Q: What does r²SCAN+U give for ZnV4O9 (P4/n)?
A: The calculated energy band gap is 1.66 eV.

Q: What does r²SCAN+rVV10 give for CuPtMo2S6 (P312)?
A: The magnetic moment is 0.00 μ_B/atom.

Task: estimate the r²SCAN result for Nb2Cr4C3 (P4/mmm) (nonmagnetic calculation).
Answer: atomic volume 10.9 A^3/atom

Task: estimate the r²SCAN result for SrVO3F (Pnma).
Answer: E_form -3.18 eV/atom

Q: What does r²SCAN+rVV10 give for rock-salt InAs (Fm-3m) (no spin)?
A: The E_form is -0.16 eV/atom.
In experiments on InAs (F-43m), the formation enthalpy is -58.6 kJ/mol, or -0.304 eV/atom (298 K).

Task: estimate the r²SCAN result for Cs4LiInSn3 (Cc).
Answer: calculated energy band gap 0.95 eV

Task: estimate the r²SCAN result for the (0001) surface of Cs3Sb2I9 (cesium antimony iodide) (P-3m1).
Answer: VBM depth below vacuum 5.75 eV
Experiment gives Cs3Sb2I9 (P-3m1) an ionisation energy of 5.6 eV (film, photoelectron spectroscopy).

Q: What does r²SCAN+rVV10 give for KNa2CdBiO(110) surface (Cmcm)?
A: The γ_surf is 0.39 J m-2.

Task: estimate the HSE result for Ba2PdO3 (Immm).
Answer: calculated smallest valence-to-conduction band separation at the same k-point 2.12 eV

Task: estimate the r²SCAN result for Mg5SiP2 (C2/c).
Answer: E_form -0.56 eV/atom

Task: estimate the r²SCAN result for CaBiGaB2O7 (Cmm2).
Answer: magnetic moment 0.00 μ_B/atom

Task: estimate the r²SCAN result for FeCo2Ga4 (P4/mmm).
Answer: bulk modulus B 124 GPa